First-principles data

[DFT-r2SCAN] Zn3Ga3Al2 (P-1): plasma frequency = 9.25 eV, v_F,rms = 13.0 ×10⁵ m/s, figure of merit ρ_0λ = 7.87 ×10⁻¹⁶ Ω m², minimum plasma energy ħω_p = 8.34 eV, max. plasma freq. = 10.23 eV, resistivity × MFP along the best axis = 6.66 ×10⁻¹⁶ Ω m²
[DFT-r2SCAN] tetragonal Y2RhPt3Al4 (P-4m2): occupation n_4d per Y atom = 1.9, occupied Y 4d band centre relative to E_F = -2.66 eV, occupation n_4d per Rh atom = 8.5, occupied Rh 4d band centre relative to E_F = -2.74 eV, occupation n_5d per Pt atom = 9.0, occupied Pt 5d band centre relative to E_F = -4.07 eV
[DFT-r2SCAN] monoclinic Au5AlSn (C2/c): plasma frequency = 5.54 eV, v_F,rms = 8.51 ×10⁵ m/s, figure of merit ρ_0λ = 14.5 ×10⁻¹⁶ Ω m², minimum plasma energy ħω_p = 5.04 eV, max. plasma freq. = 5.94 eV, resistivity × MFP along the best axis = 12.8 ×10⁻¹⁶ Ω m²
[r²SCAN shifted to the HSE06 gap] orthorhombic cobalt antimony sulfide (Pca2_1): index of refraction for a-polarized light (589 nm) = 5.46, refractive index at 589 nm for light polarized along b = 5.83, RI at 589 nm (along c) = 5.31
[r²SCAN+U] monoclinic Rb3Sr2PuO6 (C2/m): magnetic moment per atom = 0.25 μ_B/atom
[r²SCAN+rVV10] trigonal Sr2CaAs2 (P-3m1): E_f = -1.30 eV/atom
[r²SCAN+rVV10] TlCu2BrCl2 (P21/m): E(VB) − E(VB−1) = 0.00 eV
[r²SCAN+rVV10] triclinic Tl4Nb2S11 (P-1): V/N = 25.4 Å³ per atom; vs measured: volume = 25.44 Å³/atom (diffraction)
[r²SCAN+rVV10] trigonal Sc5Te6 (P-3m1): Sc 3d projected DOS at the Fermi level (states/eV per Sc atom) = 0.98, Te 5s projected DOS at the Fermi level (states/eV per Te atom) = 0.001, Te 5p projected DOS at the Fermi level (states/eV per Te atom) = 0.053
[DFT-r2SCAN] tetragonal Sc5MgRu4 (P4/mmm): real part of the dielectric function at 633 nm = 3.5, dielectric loss factor ε″ at 633 nm wavelength = 13
[DFT-r2SCAN] cubic Y12Co6Au (Im-3): plasma frequency = 1.54 eV, v_F,rms = 1.59 ×10⁵ m/s, figure of merit ρ_0λ = 38.0 ×10⁻¹⁶ Ω m², transport spin polarization = -5 %
[r²SCAN+U] Ba3NiRu2O9 (P-3m1): occupation n_5p per Ba atom = 5.9, centroid of the occupied Ba 5p PDOS (E_VBM = 0) = -10.75 eV, occupation n_3d per Ni atom = 8.1, centroid of the occupied Ni 3d PDOS (E_VBM = 0) = -3.73 eV, occupation n_4d per Ru atom = 5.6, centroid of the occupied Ru 4d PDOS (E_VBM = 0) = -4.20 eV